BEEF-vdW predicts that ordered BaSr0.5Ca3.5Mg in #107 has an enthalpy of formation of 0.00 eV/atom.

MACE-MPA-0 (machine-learned potential) gives Ti4HfC4 (titanium hafnium carbide) in #87 an enthalpy of formation of -0.86 eV/atom.

vdW-DF2 predicts that intermetallic BaMgGa3 in #119 has an enthalpy of formation of -0.44 eV/atom.

HSE06 predicts that AuCuGa4 in P4/mmm (remark: doubtful: it includes the strain energy of another functional's geometry) has an enthalpy of formation of -0.15 eV/atom.

MS2 predicts that intermetallic Ta2NbAl9 in #69 (remark: doubtful: it includes the strain energy of another functional's geometry) has an enthalpy of formation of -0.36 eV/atom.

r2SCAN gives ZnInAlSe3Te in P1 an enthalpy of formation of -0.78 eV/atom.

BLYP gives Ti4B3C in #8 (remark: doubtful: it includes the strain energy of another functional's geometry) an enthalpy of formation of -0.69 eV/atom.

PBEsol gives ScNbO4 (scandium niobium oxide) in #12 an enthalpy of formation of -3.14 eV/atom.

RPA@r²SCAN predicts that intermetallic TiRu2PtAl2 in #65 has an enthalpy of formation of -0.90 eV/atom.

LDA predicts that NaSr2O6I in #148 has an enthalpy of formation of -2.14 eV/atom.

HSE06 predicts that Al3GaAs2Sb2 in C2 has an enthalpy of formation of -0.41 eV/atom.

SevenNet-l3i5 (machine-learned potential) gives intermetallic OsBi2 in #58 an enthalpy of formation of 0.39 eV/atom.

PBEsol predicts that SrPbBr4 (strontium lead bromide) in #123 has an enthalpy of formation of -1.65 eV/atom.

PBEsol gives AuAlS2 (gold aluminum sulfide) in #5 an enthalpy of formation of -0.65 eV/atom.

PET-OMat-S (machine-learned potential) predicts that TiNbN2 (titanium niobium nitride) in #51 has an enthalpy of formation of -1.37 eV/atom.

PET-MAD-S 1.6 (machine-learned potential) predicts that MgAlSiN3 in P21 has an enthalpy of formation of -1.47 eV/atom.

mBEEF gives CdSnTe2 in R-3m (remark: doubtful: it includes the strain energy of another functional's geometry) an enthalpy of formation of -0.27 eV/atom.

HSE06 predicts that intermetallic Y6PdPtAg4 in #139 has an enthalpy of formation of -0.63 eV/atom.

PBEsol predicts that intermetallic Ir3Ga in #123 has an enthalpy of formation of -0.10 eV/atom.

mBEEF predicts that intermetallic NbNi in #123 has an enthalpy of formation of -0.16 eV/atom. Experiment gives Nb6.5Ni6.5 (alloy, R-3m) a formation enthalpy of -293.8 kJ/mol (calorimetry).

MS2 predicts that intermetallic Nb2Ru in #139 (remark: doubtful: it includes the strain energy of another functional's geometry) has an enthalpy of formation of -0.21 eV/atom.

LDA predicts that intermetallic Sc3Ti3W2Zn4 in #139 (remark: doubtful: it includes the strain energy of another functional's geometry) has an enthalpy of formation of -0.10 eV/atom.

r2SCAN gives AuSnSb2 (gold tin antimonide) in #65 an enthalpy of formation of 0.01 eV/atom.

SCAN predicts that SrAu4P2 (strontium gold phosphide) in #166 (remark: doubtful: it includes the strain energy of another functional's geometry) has an enthalpy of formation of -0.34 eV/atom.